Formula, Symmetry, Case, experiment, Functional, Calculated bandgap [eV]
CaYPt4In2, P-6m2, -, -, hybrid DFT (HSE06), 0.00
InAg2Zr, "Fm-3m, No. 225", -, -, HISS, 0.00
ordered Cd0.4Zn0.6S0.2Se0.8 (100) surface, "C2, No. 5", thickness t = 4.6 Å, -, HISS, 2.62
ordered Cd0.5Hg0.5S0.25Te0.75 (11-20) surface, "R3m, No. 160", thickness t = 4.5 Å, -, HSEsol, 2.27
ScRu2Bi, Fm-3m, "(110) surface, 9.1 Å film", -, PBEsol+DMFT, 0.00
BaAu2SnSeS3, P1, -, -, hybrid DFT (HSE06), 1.84
In2PtSc, "I4/mmm, No. 139", -, -, hybrid DFT (HSE06), 0.00
InRh3Mg2, "P4/mmm, No. 123", -, -, DFT (LDA), 0.00
ordered Ga0.4Al0.6P, "C2, No. 5", -, -, hybrid DFT (HSE06), 2.30
monoclinic ZrO2, "P21/c, No. 14", -, band gap 5.5 eV, DFT (r2SCAN), 4.15
CdI2-type CaI2, -, "freestanding sheet, 1 layer thick", bulk CaI2 (P-3m1): band gap 6.0 eV, r2SCAN+D3(BJ)-ATM, 4.36
CaAuMgZnGa, C2, -, -, hybrid DFT (HSE06), 0.00